{"compound": "monoclinic Al₅Ni₂Ti", "space_group": "P2/m", "system": "Ga replacing Al (site 3 of 4), 1 out of 20", "method": "r2SCAN+rVV10", "density of states within about 0.4 eV of the Fermi level [states/eV per atom]": 0.551}
{"compound": "monoclinic Au₇CuPd₂Sn₆", "space_group": "Pm", "system": "Ag replacing Au (site 5 of 7), 7.14% Ag doping", "method": "r2SCAN+D3(BJ)", "remark": "doubtful: the cells may differ in a second way, such as a distortion that only some of them made, so their differences needn't come from the stated change", "density of states within about 0.4 eV of the Fermi level [states/eV per atom]": 0.318}
{"compound": "ScNi2Al3", "space_group": "P63/mmc", "system": "Zn substituting for Ni, 1 in 16", "method": "HSE06", "density of states within about 0.4 eV of the Fermi level [states/eV per atom]": 0.299}
{"compound": "rhombohedral C₇Hf₆Ti", "space_group": "R3̄m", "system": "neutral Hf vacancy defect (site 3 of 3), supercell of 42 atoms", "method": "HSE06", "density of states within about 0.4 eV of the Fermi level [states/eV per atom]": 0.219}
{"compound": "tetragonal Rh₉Ti₂Zn", "space_group": "P4/mmm", "method": "optPBE-vdW", "density of states within about 0.4 eV of the Fermi level [states/eV per atom]": 0.922}
{"compound": "rhombohedral CaO₄Pu", "space_group": "R3̄m", "system": "neutral Ca on the Pu site, supercell of 24 atoms", "method": "OFR2", "remark": "doubtful", "density of states within about 0.4 eV of the Fermi level [states/eV per atom]": 0.378, "spin polarisation near the Fermi level [%]": 17.79}
{"compound": "monoclinic MgN₄Sc₂Ta", "space_group": "P2/m", "system": "W replacing Ta, 1 out of 4", "method": "PBEsol", "density of states within about 0.4 eV of the Fermi level [states/eV per atom]": 0.174}
{"compound": "orthorhombic Ag₂Al₂Cu", "space_group": "Imm2", "system": "neutral Al on the Cu site, supercell of 35 atoms", "method": "r²SCAN", "density of states within about 0.4 eV of the Fermi level [states/eV per atom]": 0.287}
{"compound": "tetragonal Co₃Ta", "space_group": "I4/mmm", "method": "HISS", "density of states within about 0.4 eV of the Fermi level [states/eV per atom]": 0.289, "spin polarisation near the Fermi level [%]": -8.83, "largest spin moment on one atom [μB]": 1.876}
{"compound": "Ag2SnBiTe4", "space_group": "P2/m", "system": "Si substituting for Bi, 1 in 4", "method": "HISS", "remark": "doubtful", "density of states within about 0.4 eV of the Fermi level [states/eV per atom]": 0.220}
{"compound": "trigonal C₆MoSi₂W₃", "space_group": "P3m1", "system": "neutral C vacancy defect (site 6 of 6), supercell of 48 atoms", "method": "r²SCAN", "density of states within about 0.4 eV of the Fermi level [states/eV per atom]": 0.424}
{"compound": "tetragonal Ca₂Cu₄Ge₃Zn", "space_group": "P4̄m2", "method": "r2SCAN+rVV10", "density of states within about 0.4 eV of the Fermi level [states/eV per atom]": 0.382}
{"compound": "YRhGe", "space_group": "Pnma", "system": "neutral Ge vacancy, 24-atom cell", "method": "PBEsol", "density of states within about 0.4 eV of the Fermi level [states/eV per atom]": 0.580}
{"compound": "trigonal Al₈Cu₂MoW", "space_group": "P312", "system": "neutral B in an interstitial position, supercell of 36 atoms", "method": "TM", "density of states within about 0.4 eV of the Fermi level [states/eV per atom]": 0.488}
{"compound": "orthorhombic NbPtSi", "space_group": "Pnma", "system": "Co replacing Pt, 25% Co doping", "method": "r²SCAN", "density of states within about 0.4 eV of the Fermi level [states/eV per atom]": 0.525}
{"compound": "LaZnIn", "space_group": "P63mc", "system": "Cd substituting for In, 1 in 8", "method": "optB88-vdW", "density of states within about 0.4 eV of the Fermi level [states/eV per atom]": 0.626}
{"compound": "triclinic Si₈TiV₂Zr", "space_group": "P1", "system": "neutral Si vacancy defect (next to 6 Si, 2 Ti, 2 V and 2 Zr), supercell of 36 atoms", "method": "r2SCAN+rVV10", "density of states within about 0.4 eV of the Fermi level [states/eV per atom]": 0.396}
{"compound": "Cr2GaSe4", "space_group": "Fd-3m", "system": "neutral Ga-on-Se antisite, 28-atom cell", "method": "LDA", "density of states within about 0.4 eV of the Fermi level [states/eV per atom]": 0.395, "spin polarisation near the Fermi level [%]": 33.19, "net spin moment of the cell [μB]": 27.22, "largest spin moment on one atom [μB]": 3.295}
{"compound": "Sc6RuTe2", "space_group": "P31m", "system": "I substituting for Te, 1 in 6", "method": "r²SCAN", "density of states within about 0.4 eV of the Fermi level [states/eV per atom]": 0.872}
{"compound": "tetragonal SnV₇", "space_group": "I4/mmm", "system": "Nb replacing vanadium (8-fold site), 1 out of 28", "method": "BLYP", "density of states within about 0.4 eV of the Fermi level [states/eV per atom]": 1.261}
{"compound": "rhombohedral Ba₂Ga₂SrZn₂", "space_group": "R3̄m", "system": "neutral Ba on the Sr site, supercell of 28 atoms", "method": "HSE06", "density of states within about 0.4 eV of the Fermi level [states/eV per atom]": 0.671}
{"compound": "cubic Co₂ScSn", "space_group": "Fm3̄m", "method": "SOGGA11", "density of states within about 0.4 eV of the Fermi level [states/eV per atom]": 0.589, "spin polarisation near the Fermi level [%]": 29.31, "largest spin moment on one atom [μB]": 0.587, "experiment": "ordered moment 0.55 μB (for Co, magnetization at 5 K)"}
{"compound": "monoclinic AsCo₆P₅Ta₃", "space_group": "C2/m", "system": "near configuration", "method": "HSE06", "density of states within about 0.4 eV of the Fermi level [states/eV per atom]": 0.367}
{"compound": "tetragonal HfMn₂Pt₉", "space_group": "P4/mmm", "system": "neutral Pt vacancy defect (site 2 of 4), supercell of 24 atoms", "method": "HISS", "density of states within about 0.4 eV of the Fermi level [states/eV per atom]": 0.432, "spin polarisation near the Fermi level [%]": -2.21, "net spin moment of the cell [μB]": 20.93, "largest spin moment on one atom [μB]": 4.503}